Computed values

Task: estimate the vdW-DF-C09 result for NaSrCoH6 (F-43m, cubic).
Answer: cell volume per atom 10 Å3/atom

Q: What does HSE12s give for Au2GaSn2 (Cmc21, orthorhombic) (uniaxial strain ε = +1.2% along [010])?
A: The cell volume per atom is 24 Å3/atom.

Q: What does optPBE-vdW give for HgAg4 (Immm, orthorhombic)?
A: The cell volume per atom is 19 Å3/atom.

Q: What does DFT (PBEsol) give for Li2InScSSe3 (P1, triclinic)?
A: The cell volume per atom is 25 Å3/atom.

Task: estimate the r2SCAN meta-GGA result for Nb6CuAsP (P-6) (+2.4% biaxial strain in the (0001) plane).
Answer: cell volume per atom 17 Å3/atom

Q: What does PET-OMat-S (machine-learned potential) give for Zn4SSe3 (Amm2) (-0.5% uniaxial strain along [010])?
A: The cell volume per atom is 23 Å3/atom.

Q: What does rVV10 give for Ta4ReSe10 (Cm)?
A: The cell volume per atom is 22 Å3/atom.

Q: What does r2SCAN meta-GGA give for CmPt2 (Fd-3m, cubic) (external pressure of 12 GPa)?
A: The cell volume per atom is 18 Å3/atom.

Q: What does GAM give for Zr3In2Ga (P4/mmm, tetragonal) (uniaxial strain ε = -1.5% along [100])?
A: The cell volume per atom is 21 Å3/atom.

Task: estimate the r2SCAN meta-GGA result for Mg2Au3Ag4 (C2/m, monoclinic) (external pressure of 5 GPa).
Answer: cell volume per atom 17 Å3/atom

Q: What does DFT (PBEsol) give for ZrTa3Pt2Ge4 (Cm, monoclinic) (uniaxial strain ε = -1% along [001])?
A: The cell volume per atom is 17 Å3/atom.

Task: estimate the PET-OMat-S (machine-learned potential) result for Ti2Nb3Cu5 (P4/mmm).
Answer: cell volume per atom 15 Å3/atom

Task: estimate the r2SCAN meta-GGA result for NbSn2 (P6422, hexagonal).
Answer: cell volume per atom 21 Å3/atom
In experiments on NbSn2 (Fddd), the volume is 22.19 Å³/atom (diffraction).

Q: What does r2SCAN meta-GGA give for Ba2Cu2BiAs (Pmma, orthorhombic)?
A: The cell volume per atom is 28 Å3/atom.

Task: estimate the optPBE-vdW result for ordered La2Rh2In0.5Ga0.5 (C2/m, monoclinic).
Answer: cell volume per atom 23 Å3/atom

Task: estimate the MACE-MPA-0 (machine-learned potential) result for Sr2Ni2SnSi3 (Cm) (+0.75% uniaxial strain along [100]).
Answer: cell volume per atom 20 Å3/atom

Task: estimate the r2SCAN meta-GGA result for CoSnF6 (I4/m, tetragonal) (spins antiparallel between neighbouring (101) planes) (remark: doubtful: the cells may differ in a second way, such as a distortion that only some of them made, so their differences needn't come from the stated change).
Answer: cell volume per atom 13 Å3/atom
When CoSnF6 (R-3) is measured, the volume is 13.65 Å³/atom (diffraction).

Q: What does DFT (PBEsol) give for Ca2LuRuO6 (P4/mmm, tetragonal)?
A: The cell volume per atom is 13 Å3/atom.

Q: What does r2SCAN meta-GGA give for Hf3Ru2Ni (P4/mmm, tetragonal)?
A: The cell volume per atom is 17 Å3/atom.

Task: estimate the DFT (PBEsol) result for Sn4Zn2S3Se3 (C2/m).
Answer: cell volume per atom 23 Å3/atom

Q: What does HSE06 hybrid DFT give for UIr3B2 (P6/mmm)?
A: The cell volume per atom is 13 Å3/atom.
As measured, it has a volume of 13.24 Å³/atom (diffraction).

Q: What does PET-OMAD-S+D3(BJ) (machine-learned potential) give for 4H-GaSe (uniaxial strain ε = -2.4% along [1-100])?
A: The cell volume per atom is 23 Å3/atom.
Experiment gives unstrained GaSe (P63mc) a volume of 24.41 Å³/atom (diffraction).

Q: What does DFT-LDA give for Rb2KNb3O9 (P3m1, trigonal) (external pressure of 3 GPa)?
A: The cell volume per atom is 13 Å3/atom.

Task: estimate the DFT (PBEsol) result for VNbO4 (Cmm2, orthorhombic) (↑↑ spin arrangement).
Answer: cell volume per atom 11 Å3/atom

Q: What does r2SCAN+rVV10 give for C8H26In2N4 (P-1, triclinic)?
A: The cell volume per atom is 9 Å3/atom.

Task: estimate the MS-PBEl result for Pd4Ag5 (C2/m).
Answer: cell volume per atom 16 Å3/atom

Task: estimate the DFT (PBEsol) result for Cs2PuO2Cl4 (C2/m).
Answer: cell volume per atom 28 Å3/atom
Measurements on Cs2PuO2Cl4 (C2/m) find a volume of 29.50 Å³/atom (141 K, diffraction).

Q: What does HSE06 hybrid DFT give for Rb2LiScH6 (Fm-3m, cubic)?
A: The cell volume per atom is 15 Å3/atom.

Q: What does r2SCAN meta-GGA give for chalcopyrite CuAlS2 (I-42d, tetragonal) ((110) biaxial strain, ε = +2%)?
A: The cell volume per atom is 19 Å3/atom.
Experimentally, unstrained CuAlS2 (I-42d) has a volume of 18.57 Å³/atom (diffraction).

Task: estimate the DFT (PBEsol) result for Sc2AgLi (Cmcm, orthorhombic).
Answer: cell volume per atom 19 Å3/atom

Q: What does DFT (PBEsol) give for Cs2TaCl6 (P-3m1)?
A: The cell volume per atom is 29 Å3/atom.
In the lab, Cs2TaCl6 (Fm-3m) shows a volume of 30.10 Å³/atom (200 K, diffraction).

Task: estimate the MACE-MPA-0 (machine-learned potential) result for Ba2TlPCl2 (P-6m2).
Answer: cell volume per atom 36 Å3/atom